Calculated properties

MACE-MPA-0 (machine-learned potential) gives orthorhombic SmYCo (Immm) (biaxially strained by +1% in the (100) plane) a volume of 25.5 Å³ per atom. HSE06 predicts that tetragonal SrAgGe3 (I4mm) has a volume of 22.1 Å³ per atom. PBEsol gives tetragonal Hf4ZrN4 (I4/m) (biaxially strained by -1.5% in the (001) plane) a volume of 12.5 Å³ per atom. HSE06 gives orthorhombic TaCu2 (Immm) a volume of 13.9 Å³ per atom. PBEsol gives orthorhombic Fe3PtPd2Ni2 (Amm2) (biaxially strained by -0.5% in the (010) plane) a volume of 12.5 Å³ per atom. PET-OMat-S (machine-learned potential) gives orthorhombic K2AgAuS2 (Pmmn) a volume of 26.0 Å³ per atom. rSCAN predicts that orthorhombic PbSe2 (Pbcn) has a volume of 31.2 Å³ per atom. rigid-ion Morse (force field) predicts that triclinic SnO2 (P1) has a volume of 31.9 Å³ per atom. Experimentally, SnO2 (P42/mnm) has a volume of 11.91 Å³/atom (diffraction). PBEsol gives Mg2BiSbO6 (R-3) a volume of 12.7 Å³ per atom. PBEsol gives Pt6GaSn (Fm-3m) (at 3 GPa) a volume of 15.2 Å³ per atom. PBEsol gives monoclinic In7P6Sb (Cm) a volume of 26.5 Å³ per atom. PET-OMat-S (machine-learned potential) predicts that monoclinic Pd6CuAu (P2/m) has a volume of 15.3 Å³ per atom. HSE06 predicts that tetragonal Ca2NiAu3Ga4 (P-4m2) (biaxially strained by +3.6% in the (100) plane) has a volume of 19.9 Å³ per atom. r2SCAN gives tetragonal ZrTiPd2Si2 (P-4m2) a volume of 17.7 Å³ per atom. PBEsol predicts that rhombohedral Ga2In5As2Sb5 (R3m) has a volume of 31.1 Å³ per atom. LDA gives Cd2BiSbO6 (R-3) a volume of 13.2 Å³ per atom. HSE06+D3 gives C4H9NSe3 (P212121) a volume of 13.6 Å³ per atom. r2SCAN gives hexagonal Ba4Pt2AuZn (P-6m2) a volume of 39.5 Å³ per atom. LDA gives monoclinic CH5NSe2 (Pc) (4 GPa) a volume of 11.0 Å³ per atom. PET-OMat-S (machine-learned potential) gives tetragonal Ag5Al2 (I4/mmm) (2.5 GPa) a volume of 16.6 Å³ per atom. r2SCAN predicts that NiAs-type NbS ([11-20] axis strained uniaxially by -1.5%) has a volume of 15.5 Å³ per atom. As measured, unstrained NbS (P63/mmc) has a volume of 15.42 Å³/atom (diffraction). r²SCAN+D3(BJ) gives triclinic C14H14B2N2O12Pt (P-1) a volume of 9.7 Å³ per atom. Measurements on C14H14B2N2O12Pt (P-1) find a volume of 10.03 Å³/atom (173 K, diffraction). CHGNet 0.3.0 (machine-learned potential) gives orthorhombic TiRuSi (Pnma) (biaxially strained by -4.5% in the (001) plane) a volume of 14.3 Å³ per atom. In experiments on unstrained TiRuSi (Ima2), the volume is 14.16 Å³/atom (diffraction). SCAN gives trigonal TaSi4C5 (P3m1) a volume of 11.1 Å³ per atom.